crystal  space group  case  functional  remark  result  experiment
MgP2TiS6  C2, No. 5  in the unit cell of MgP2TiSe6  PBE+D3(BJ)  -  mean nearest-neighbour distance 2.197 Å; mean distance between the S site and its first-shell neighbors 2.088 Å  -
InSb3Se2Te4  -  free-standing 2D crystal, in the unit cell of BiSb3Se2Te4  DFT-HSE06  doubtful  ionization potential (IP) 5.3 eV  -
L10 FeNi  P4/mmm, No. 123  under biaxial strain of +2% in the (001) plane, other dimensions fixed  DFT (LDA)  -  electronic density of states near the Fermi level (within about 0.2 eV) 0.666 states/eV per atom; Fermi-surface average of vF 4.418 10⁵ m/s; spin polarization ratio near the Fermi energy -33.24 %; largest on-site spin moment 2.525 Bohr magnetons; energy relative to the unstrained structure 11.19 meV/atom; mean in-plane stress (negative in compression) 9.075 GPa  unstrained Fe0.5Ni0.5 (alloy, Fm-3m): ordered moment 2.54 μB (single crystal, for Fe, 300 K, disordered, neutron scattering)
zinc-blende SnC  F-43m  -  B3PW91  doubtful: the pseudopotential, basis or grid may have caused an error  calculated Eg (direct) 2.810 eV  -
ordered Sr0.5Ca0.5TiO3  Cmmm, No. 65  biaxial ε∥ = +2%, (001) plane  DFT-PBE  -  volume 12 Å3/atom  -
Co4GeSi3  R3  -1% biaxial strain in the (0001) plane  DFT-r2SCAN  -  unit cell dimension a 6.191 Å; lattice parameter c 7.775 Å; theoretical density 7.577 g/cc; mean nearest-neighbour distance 2.300 Å; minimum first-shell distance around Co 2.286 Å; maximum distance from Co to its first-shell neighbors 2.753 Å  -
fluorite-type CoSi2  Fm-3m  -  GFN1-xTB (tight binding)  -  volume 14 Å3/atom  volume 12.87 Å³/atom (diffraction)
TaN  P63/mmc, No. 194  -  r2SCAN+rVV10  -  electronic density of states near the Fermi level (within about 0.2 eV) 0.243 states/eV per atom; Fermi-surface average of vF 5.007 10⁵ m/s  -
dolomite CaMgC2O6  R-3  -  AM05+U  doubtful  orientationally averaged effective hole mass (harmonic average) 3.766 m0  -
InGaO3  R-3, No. 148  biaxial ε∥ = +1%, (0001) plane  DFT-PBEsol  -  volume 11 Å3/atom  unstrained InGaO3 (P63/mmc): volume 11.42 Å³/atom (diffraction)
BeCd2ZnSe4  Pm, No. 6  -  DFT-PBE  -  unit cell dimension a 6.827 Å; b-axis lattice constant 4.088 Å; lattice parameter c 7.087 Å; theoretical density 5.164 g/cc; mean nearest-neighbour distance 2.417 Å; lattice parameter β (conventional cell) 90.07 deg  -
SnGe6C  P3m1, No. 156  +1% [0001] uniaxial strain  DFT-r2SCAN  -  electronic density of states near the Fermi level (within about 0.2 eV) 0.045 states/eV per atom; energy relative to the unstrained structure 1.110 meV/atom; axial stress under uniaxial loading (tensile positive) 1.778 GPa  -
TiO2(B)  C2/m, No. 12  biaxial ε∥ = -0.8%, (001) plane  GFN1-xTB (tight binding)  -  volume 10 Å3/atom  unstrained TiO2 (P42/mnm): volume 10.39 Å³/atom (300 K, diffraction)
HfZrTiN3  P3m1, No. 156  biaxial ε∥ = -1.6%, (0001) plane  DFT-PBEsol  -  volume 11 Å3/atom  -
Sr2TiIrO6  P4/mbm  -  DFT-PBE  -  energy per atom referenced to the I4/m atomic arrangement 11.40 meV/atom  -
Pb2FeTaO6  Pmm2, No. 25  -  DFT-PBE  not the ground state  unit cell dimension a 3.981 Å; b-axis lattice constant 8.270 Å; lattice parameter c 4.066 Å; theoretical density 9.269 g/cc; mean nearest-neighbour distance 2.055 Å; minimum first-shell distance around Pb 2.480 Å  -